First-principles data

Calculations on alpha-strontium metatantalate (using the r²SCAN-relaxed structure) with an optimally tuned hybrid with spin-orbit coupling yield a theoretical band gap of 5.45 eV. In the lab, SrTa2O6 (Pnma) shows a band gap of 4.4 eV (powder, diffuse-reflection absorption spectroscopy).
With MS2, we obtain for α-disodium tetraborate (P-1, #2) a theoretical band gap of 4.99 eV.
Calculations on orthorhombic CsYZnSe<sub>3</sub> (Cmcm, #63) (r2SCAN+rVV10 optimized structure) with r2SCAN0 yield a theoretical band gap of 4.01 eV. In experiments on it, the band gap is 2.29 eV (orthorhombic, single crystal, (001) face).
Calculations on orthorhombic elemental iodine (r2SCAN+rVV10 optimized structure) with HSE06 yield a theoretical band gap of 1.67 eV. Experiment gives it a band gap of 1.35 eV (electrical and photoconductivity measurements).
With SCAN, we obtain for trigonal Bi<sub>4</sub>GeTe<sub>7</sub> (P-3m1, #164) a theoretical band gap of 0.58 eV. Measurements on it find a band gap of 0.17 eV (layered, alternating Bi2Te3 quintuple and GeBi2Te4 septuple layers, PbBi4Te7 type, single crystal, 23 K, ARPES).
Calculations on CsCuS6 (P-1) (on the r2SCAN+rVV10 structure) with PBE0 yield a theoretical band gap of 2.58 eV. Measurements on CsCuS6 (P-1) find a band gap of 2.2 eV.
Calculations on monoclinic TlAsS<sub>2</sub> (P2<sub>1</sub>/c, #14) with PBE0 yield a theoretical band gap of 3.18 eV. Experimentally, it has a band gap of 2.25 eV (lorandite, single crystal, polarized optical spectroscopy).
Calculations on monoclinic NaSmP<sub>2</sub>S<sub>6</sub> (P2<sub>1</sub>/c, #14) with PBE (remark: 4f levels left out) yield a theoretical band gap of 2.78 eV.
With revTPSS, we obtain for stibnite-type bismuth trisulfide a theoretical band gap of 1.38 eV. In experiments on it, the band gap is 1.3 eV (orthorhombic).
Calculations on CsTmCdTe3 (Cmcm) (on the r2SCAN+rVV10 structure) with mBJ (remark: 4f levels left out) yield a theoretical band gap of 2.22 eV. Measurements on it find a band gap of 2.01 eV (orthorhombic).
Calculations on monoclinic sodium metathioantimonite (C2/c, #15) (using the r²SCAN-relaxed structure) with G₀W₀@r2SCAN yield a theoretical band gap of 1.99 eV. Experiment gives NaSbS2 (C2/c) a band gap of 1.73 eV (monoclinic, powder, 300 K, UV-Vis diffuse reflectance).
Calculations on orthorhombic terbium manganite (Pnma, #62) with PBE0 (remark: 4f levels left out) yield a theoretical band gap of 3.71 eV. Experimentally, it has a smallest direct gap of 1.7 eV (single crystal, 295 K, ellipsometry).
With HSE06, we obtain for Tl3VS4 (I-43m) (on the r2SCAN+rVV10 structure) a theoretical band gap of 2.75 eV. Experiment gives Tl3VS4 (I-43m) a band gap of 1.76 eV (cubic, photoconductivity).
Calculations on tetragonal Cs<sub>2</sub>PdSe<sub>8</sub> (I4<sub>1</sub>/acd, #142) (r2SCAN+rVV10 optimized structure) with CAM-B3LYP yield a theoretical band gap of 4.76 eV.
With revPBE, we obtain for CaSiN2 (Pbca) a theoretical band gap of 3.46 eV. In the lab, it shows an optical gap of 4.16 eV (orthorhombic, powder, diffuse reflection spectrum).
Calculations on tetragonal TlSe (I4/mcm) with HSE06 yield a theoretical band gap of 0.92 eV. Measurements on it find a band gap of 0.74 eV (298 K).